PBEsol run on Al3 Ga1 In1 Sb5 in R3m, No. 160 (remark: without LO-TO splitting) finished: top optical phonon = 320 cm⁻¹
r²SCAN+rVV10 run on MgTi in P4/nmm, Mn substituting for Mg, 1 in 18 finished: density of states within about 0.4 eV of the Fermi level = 0.610 states/eV per atom, spin polarisation near the Fermi level = -9.23 %, largest spin moment on one atom = 4.251 μB
LDA run on Sc2 Se1 in P6_3/mmc, No. 194, tantalum at the scandium position (TaSc), on 1 of 16 sublattice sites finished: density of states within about 0.4 eV of the Fermi level = 1.228 states/eV per atom
LDA run on Ga1 Hf2 Ni4 Zn1, thin (10-10)-oriented layer, roughly 10 angstroms thick finished: density of states within about 0.2 eV of the Fermi level = 0.572 states/eV per atom
rSCAN run on ordered Sn0.125Ge0.5625Si0.3125 in Cm, No. 8, bismuth at the germanium position (BiGe) (site 2 of 9), on 1 of 27 sublattice sites finished: density of states within about 0.4 eV of the Fermi level = 0.163 states/eV per atom
HSE06 run on VAl2B2O7 in R32, Hf substituting for V, 1 in 4 finished: computed widest gap near the Fermi level = 2.356 eV, computed gap between filled and empty levels = 0.584 eV, net spin moment of the cell = 11 μB, largest spin moment on one atom = 2.668 μB
r2SCAN run on Hg6 S5 Se3 Te1 Zn3 in P1, No. 1, short dopant–dopant distance finished: computed widest gap near the Fermi level = 0.207 eV, computed gap between filled and empty levels = 0.207 eV
HSE06 run on Au1 Ca1 Ga1 In1 in C2/m, No. 12, (1 0 0) surface, t_film = 5.2 Å (remark: doubtful: it includes the strain energy of another functional's geometry) finished: surface energy = 0.8 J/m²
r²SCAN+D3(BJ) run on ordered V3Te1.5Se0.5 in Amm2, No. 38 finished: volume = 18 Å³ per atom
HSE06 run on Au2 Bi1 Sn1 in P-6m2, No. 187, (11-20) surface, t_film = 8.9 Å (remark: doubtful: it includes the strain energy of another functional's geometry) finished: surface energy = 0.5 J/m²
BEEF-vdW run on Al3 Pt2 in P-3m1, No. 164, indium at the aluminum position (InAl) (6-fold site), on 1 of 27 sublattice sites finished: density of states within about 0.4 eV of the Fermi level = 0.207 states/eV per atom
SCAN+rVV10 run on Hf1 S2 Sn1 Te2 in P3m1, No. 156 finished: density of states within about 0.4 eV of the Fermi level = 0.275 states/eV per atom
PBEsol run on HoH2O2Cl in P21/m finished: volume = 11 Å³ per atom [expt.: volume 11.86 Å³/atom (140 K, diffraction)]
HSEsol+SOC run on Bi1 F1 O3 S1 in P2_1/m, No. 11, (0 1 0) surface, t_film = 14.2 Å finished: electron affinity = 4.0 eV
HSE06 run on Al1 As2 In3 Sb2 in Cm, No. 8, selenium at the antimony position (SeSb) (site 1 of 4), on 1 of 8 sublattice sites (remark: doubtful: it includes the strain energy of another functional's geometry) finished: substitution energy = -0.1 eV
r2SCAN run on Hf2ZrC3 in I4/mmm, (100) surface, 9.8 Å film finished: work function = 3.3 eV
LDA run on Bi4 Ca4 Cs2 K1 Rb1 in I4mm, No. 107 finished: energy of mixing from CsRbCa2Bi2 and CsKCa2Bi2 in the P4mm structure = 0.092 meV/atom, shear modulus (Hill average) = 8.95 GPa, Young's modulus (Hill average) = 23.29 GPa, highest zone-centre vibration of the computed cell = 221.4 cm⁻¹, Poisson's ratio (Hill average) = 0.302, longitudinal speed of sound in a polycrystal = 2.582 km/s
HSE06 run on Au2 Bi3 Cu4 Sn3 in P3m1, No. 156, silver at the gold position (AgAu) (next to 6 Bi and 2 Cu), on 1 of 6 sublattice sites finished: density of states within about 0.4 eV of the Fermi level = 0.370 states/eV per atom
SOGGA run on CaMgAl4 in F-43m, neutral Al-on-Mg antisite, 48-atom cell (remark: doubtful) finished: density of states within about 0.4 eV of the Fermi level = 0.554 states/eV per atom
HSE06 run on BaCaGa2Si2 in P63/mmc, neutral Ga-on-Si antisite, 36-atom cell, from the pure elements (remark: doubtful: it includes the strain energy of another functional's geometry) finished: defect formation energy = -0.2 eV
PBEsol run on ordered Sn0.25Ge0.75 in R-3m, No. 166 finished: density of states within about 0.4 eV of the Fermi level = 0.085 states/eV per atom
HSE06 run on O6 Po1 Pt1 Sr1 in P312, No. 149 finished: computed widest gap near the Fermi level = 2.548 eV, computed gap between filled and empty levels = 2.548 eV
HSE06 run on Cu5 Ga2 Mg1 in P4/mmm, No. 123, neutral copper on the gallium site (CuGa) (8-fold site), 32-atom simulation cell, with respect to the elemental phases (remark: doubtful: it includes the strain energy of another functional's geometry) finished: defect formation energy = 0.6 eV
r2SCAN run on Al2 N1 P1 in P-4m2, No. 115, oxygen at the nitrogen position (ON), on 1 of 8 sublattice sites finished: density of states within about 0.4 eV of the Fermi level = 0.059 states/eV per atom
r²SCAN+SOC run on Ca2 Pd1 Pt1 Sn4 in Amm2, No. 38, silver at the palladium position (AgPd), on 1 of 4 sublattice sites finished: density of states within about 0.4 eV of the Fermi level = 0.311 states/eV per atom
r2SCAN run on Cu1 Mg1 P1 in P6_3mc, No. 186, (11-20) surface, t_film = 3.9 Å finished: surface energy = 1.1 J/m²
HSE06 run on ilmenite CdTiO3 in R-3, No. 148 finished: computed band gap = 4.6 eV [expt.: CdTiO3 (R-3): band gap 4.03 eV (film, 174.85 nm, UV-Vis transmission)]
LDA run on Ir1 Na1 S2 in P-3m1, No. 164, neutral iridium vacancy (VIr), 36-atom simulation cell, with respect to the elemental phases (remark: doubtful: it includes the strain energy of another functional's geometry) finished: defect formation energy = 2.3 eV
GAM run on Ni4 Sn2 Y1 Zn1 in R-3m, No. 166 (remark: doubtful: it includes the strain energy of another functional's geometry) finished: energy of formation = -0.3 eV per atom
HSE06 run on Ba4PtP, (001) film, about 10 Å thick (on the ordered crystal's own axes) finished: density of states within about 0.2 eV of the Fermi level = 0.707 states/eV per atom
r2SCAN run on Cu1 F3 Na1 in Pnma, No. 62, (1 0 0) surface, t_film = 5.6 Å (remark: doubtful: two programs disagree under PBEsol) finished: net moment = 0.2 μB per atom
HSE06 run on Hf1 N8 Nb2 Ti5 in I4/mmm, No. 139, neutral niobium vacancy (VNb), 32 atoms/cell finished: density of states within about 0.4 eV of the Fermi level = 0.323 states/eV per atom